compound & space group & case & measured & functional & remark & result \\
\hline
FeCoNi$_2$ & No. 123 & (001)-plane biaxial strain: -1% & - & DFT-HSE06 & - & lowest ω$_{opt}$(Γ) (< 0 if imaginary) 198.8 cm⁻¹ \\
Sr$_2$OPo & No. 129 & +4.5% [001]/[110] shear strain & - & DFT-r2SCAN & - & average nearest-neighbour interatomic distance 2.667 Å; minimum first-shell distance around Po 3.418 Å; maximum distance from Po to its first-shell neighbors 4.124 Å \\
Hf$_2$ZrSeTe$_5$ & No. 156 & at 8 GPa & - & r²SCAN+D3(BJ) & - & (V − V$_0$)/V$_0$ -16.01 % \\
CoIr$_7$ & No. 225 & - & - & DFT-PBEsol & without LO-TO splitting & highest-frequency Γ mode without LO–TO splitting 215 cm⁻¹ \\
BeInAlTe$_3$Se & No. 1 & - & - & DFT-PBEsol & - & v$_t$ (polycrystal) 2.024 km s⁻¹; Debye temperature Θ$_D$ from the average sound velocity 219.6 K \\
Hf3Ni & P4/mmm & - & - & DFT-PBEsol & - & Debye temperature Θ$_D$ from the average sound velocity 262.7 K \\
hexagonal Y$_2$O$_3$ & No. 164 & +2.25% uniaxial strain parallel to [1$\bar{1}$00] & unstrained Y2O3 (Ia-3): volume = 14.91 Å³/atom (diffraction) & DFT (LDA) & - & mean atomic volume 13 Å³/atom \\
K$_2$HgSnSe$_4$ & No. 121 & (001)-plane biaxial strain: +1.5% & - & PET-MAD-S 1.6 (machine-learned potential) & without LO-TO splitting & highest-frequency Γ mode without LO–TO splitting 232 cm⁻¹ \\
Sc$_2$TiRu$_3$Si$_3$ & No. 38 & - & - & mBEEF & - & theoretical E$_g$ 0.0 eV \\
KNbO$_3$ & No. 38 & (001)-plane biaxial strain: +1.2% & - & DD-RSH-CAM & - & theoretical E$_g$ 4.4 eV \\
CaAl2Se4 & Cccm & - & - & MACE-MPA-0 (machine-learned potential) & - & mean atomic volume 26 Å³/atom \\
Ga$_4$NP$_2$As & No. 8 & - & - & GFN1-xTB (tight binding) & without LO-TO splitting & highest-frequency Γ mode without LO–TO splitting 386 cm⁻¹ \\
TaW$_4$ & No. 87 & - & - & r²SCAN+SOC & - & mean atomic volume 16 Å³/atom \\
WMoS4 & R3m & - & - & vdW-DF-C09 & without LO-TO splitting & highest-frequency Γ mode without LO–TO splitting 467 cm⁻¹ \\
Sn$_4$SiS$_4$Se$_6$ & No. 156 & - & - & HSE06+D3(BJ) & - & theoretical minimum direct band gap 1.442 eV \\
Ti2Mo2N3 & C2/m & - & - & DFT-r2SCAN & - & average Mo-site bond length (4 nearest neighbors) 2.144 Å \\